Computed values

BaPtH6 (R-3m) / DFT-r2SCAN / theoretical density: 5.79 g cm⁻³ / E_compound − E_competing phases: 75 meV/atom / cohesive energy: 3.19 eV atom⁻¹
NiV4S8 (P-1) / DFT-r2SCAN / maximum local magnetic moment: 1.29 Bohr magnetons / magnetisation μ0M: 0.21 T / Fermi-level spin polarization magnitude: 96 %
CaThF6 (Cmmm) / DFT-HSE06 / theoretical minimum direct band gap: 9.07 eV
RbBeSiF7 (P3m1) / r²SCAN0 / average volume per atom: 15 A^3/atom
KMnHO (Pca21) / r²SCAN+rVV10 / theoretical density: 2.91 g cm⁻³ / E_compound − E_competing phases: 6 meV/atom / cohesive energy: 3.52 eV atom⁻¹
PbGeTe2 (R3m) / r²SCAN+rVV10 / theoretical density: 7.29 g cm⁻³ / E_compound − E_competing phases: 47 meV/atom / cohesive energy: 3.27 eV atom⁻¹
Cs5S2Cl (I4/mcm) / r²SCAN+rVV10 / theoretical density: 4.12 g cm⁻³ / E_compound − E_competing phases: 47 meV/atom / cohesive energy: 2.92 eV atom⁻¹
Na3Os4O12 (R-3m) / DFT-r2SCAN / heat of formation: -1.3 eV atom⁻¹
Li10Hg2S7 (Cm) / DFT-r2SCAN / average volume per atom: 18 A^3/atom
AgMg2AlS4 (Pnma) / HSEsol / heat of formation: -1.2 eV atom⁻¹
CeNb2O6 (Cmmm) / the free ion's multiplets / effective magnetic moment of the free f ion at 300 K: 2.6 Bohr magnetons
PaSiN3 (R-3c) / DFT-r2SCAN / average volume per atom: 10 A^3/atom
Ca3Gd2Nb5N10 (R-3m) / DFT-r2SCAN / theoretical band-gap energy: 0.0 eV
Ba2YInTe5 (Cmc21) / DFT-HSE06 / theoretical band-gap energy: 1.4 eV; vs measured: band gap 1.36 eV (powder, diffuse reflectance)
Tl2CaTa2O7 (C2/m) / r²SCAN+rVV10 / modulus of elasticity in shear: 40 GPa / elastic modulus: 104 GPa
(H3PO)(PI3) (P1) / DFT-HSE06 / theoretical minimum direct band gap: 2.71 eV
Ti2W3C5 (P-6m2), spin polarization neglected / DFT-r2SCAN / bulk modulus B0: 347 GPa
Fr3NiO2(O2)2 (P-1) / r²SCAN+U / average volume per atom: 25 A^3/atom
CsSb (P212121) / diffusion Monte Carlo on cohesion (with LDA's fixed nodes) / DMC atomization energy per atom: 2.29 eV atom⁻¹
ordered MgGe0.5Si0.5O3 (R3) / DFT-r2SCAN / average volume per atom: 9 A^3/atom
RbK2PdF5 (P4/mbm) / DFT-r2SCAN / net spin moment: 0.0 Bohr magnetons per atom
L12 FePd3 / DFT-PBE / maximum local magnetic moment: 3.35 Bohr magnetons / magnetisation μ0M: 0.85 T / Fermi-level spin polarization magnitude: 48 % / energy of the lowest non-ferromagnetic order relative to the ferromagnetic state: 49.2 meV per magnetic atom; vs measured: ordered moment 2.7 μB (Cu3Au type, for Fe), saturation moment per atom 1.06 μB (Cu3Au type, 300 K)
CsYbBr3 (Pnma) / r²SCAN+rVV10 / theoretical density: 5.06 g cm⁻³ / E_compound − E_competing phases: -30 meV/atom / cohesive energy: 3.67 eV atom⁻¹
Ta2Mo3B4 (P-4m2), spin polarization neglected / DFT-PBE / average volume per atom: 11 A^3/atom